Calculated properties

HSE06@PBE predicts that In3GaTeSe3 [P3m1] has a calculated electronic band gap of 0.59 eV.
DFT-PBEsol gives wurtzite zinc oxide [No. 186] (+1.5% shear strain between [11-20] and [0001]) a calculated electronic band gap of 0.76 eV. When unstrained ZnO (P63mc) is measured, the band gap is 3.37 eV (300 K).
vdW-DF2 predicts that cubic aluminum phosphide (+3% biaxial strain in the (111) plane) has a calculated electronic band gap of 1.84 eV. Experiment gives unstrained AlP (zincblende, F-43m) a band gap of 2.41 eV (300 K, indirect).
vdW-DF-C09 predicts that MgGeN2 [R-3m] has a calculated electronic band gap of 2.07 eV. Experimentally, MgGeN2 (Pna21) has a band gap of 4.28 eV (film, optical transmittance).